Calculated properties

Within PBEsol, rock-salt YAs [Fm-3m] is found to have a V/N of 23.8 Å3/atom. Experiment gives YAs (Fm-3m) a volume of 24.21 Å³/atom (diffraction).
MnWCoNi [Fmmm] (+1.5% biaxial strain in the (001) plane) was studied in r2SCAN, where its density of states at the Fermi level equals 1.054 states/eV per atom, its strain energy Es equals 9.597 meV atom⁻¹ and its mean in-plane stress σ∥ (positive = tensile) equals 8.708 GPa.
Within HSE06@PBE, rhombohedral sodium nitrate [R3m] is found to have a calculated bandgap of 4.69 eV.
cubic lanthanum aluminate [Pm-3m] (ε_biax = +1% in the (001) plane) was studied in r2SCAN, where its calculated smallest valence-to-conduction band gap at the same k-point equals 3.957 eV. In experiments on unstrained LaAlO3 (R-3c), the band gap is 5.6 eV (single crystal, optical measurement).
trigonal TaSi2C3 [P3m1] was studied in r2SCAN+rVV10, where its V/N equals 10.9 Å3/atom.
half-Heusler YNiBi was studied in MACE-MPA-0 (machine-learned potential), where its bulk modulus K equals 98 GPa.
Within LDA, trigonal CaH12O6I2 [P321] is found to have a calculated bandgap of 3.83 eV.
trigonal Ge3As4 [P31c] was studied in PBEsol (remark: without LO-TO splitting), where its highest phonon wavenumber at q = 0 (without LO–TO splitting) equals 263 cm⁻¹.
Within r2SCAN, B2 CdAg is found to have a DOS near EF (about ±0.2 eV) of 0.245 states/eV per atom, an average electron speed at the Fermi level of 15.12 10⁵ m/s, a VRH shear modulus G of 20.72 GPa, a Young's modulus (Voigt–Reuss–Hill average) of 57.63 GPa, a stiffness matrix element C11 of 93.04 GPa and a stiffness matrix element C12 of 85.48 GPa.
Within PBE, orthorhombic Zr3Co2Ni2Si5 [Pmm2] (using the Ti3Co2Ni2Si5 cell parameters) is found to have a DOS near EF (about ±0.4 eV) of 0.347 states/eV per atom.
Within LDA, rhombohedral bismuth oxide [R-3c] (using the Cr2O3 cell parameters) is found to have a DOS near EF (about ±0.2 eV) of 0.062 states/eV per atom.
Cd2SSe [Pmn21] was studied in r2SCAN, where its lowest Γ-point phonon frequency excluding acoustic modes (imaginary reported as negative) equals 35.41 cm⁻¹.
Within MACE-MPA-0 (machine-learned potential), rhombohedral TiBiFe2O6 [R3] (remark: not the ground state) is found to have a bulk modulus K of 123 GPa.
hexagonal LiNa2CuSe2 [P-6m2] (ε_biax = +0.5% in the (0001) plane) was studied in r2SCAN, where its V/N equals 20.0 Å3/atom.
Within SevenNet-l3i5 (machine-learned potential), hexagonal Nb5C6 [P6_3/mcm] is found to have a V/N of 12.4 Å3/atom.
CsSrI3 [Pm-3m] was studied in PBE (remark: without LO-TO splitting), where its highest phonon wavenumber at q = 0 (without LO–TO splitting) equals 129 cm⁻¹.
wurtzite aluminum nitride (-0.8% uniaxial deformation along [0001]) was studied in LDA, where its V/N equals 10.2 Å3/atom. Experimentally, unstrained AlN (P63mc) has a volume of 10.43 Å³/atom (diffraction).
Within LDA, rhombohedral InGaP2 [R3m] (using the InGaAs2 cell parameters) is found to have a VRH shear modulus G of 36.84 GPa, a Young's modulus (Voigt–Reuss–Hill average) of 86.25 GPa, a stiffness matrix element C11 of 94.98 GPa, a stiffness matrix element C12 of 19.06 GPa, a stiffness matrix element C13 of 14.08 GPa and a stiffness matrix element C33 of 108.5 GPa.
Within PBE, a 2D form of HfZrSnSe6 (under an in-plane biaxial strain of +4.5%) is found to have an ionization potential of 6.07 eV.
Within PBE, rhombohedral Fe3In2 [R-3m] is found to have an E_form of 0.12 eV per atom.
hexagonal CdZnS2 [P6_3mc] (ε_biax = +2% in the (10-10) plane) was studied in GLLB-SC, where its electron effective mass m* equals 0.18 m0.
monoclinic Si2CO6 [C2] (ε_biax = -1% in the (001) plane) was studied in PBE0@PBE, where its calculated bandgap equals 9.27 eV.
AgSn4 [P-6m2] was studied in SevenNet-l3i5 (machine-learned potential), where its E_form equals 0.07 eV per atom.
Within PET-OMat-S (machine-learned potential), Pt2GePb [Pmn21] is found to have an E_form of -0.31 eV per atom.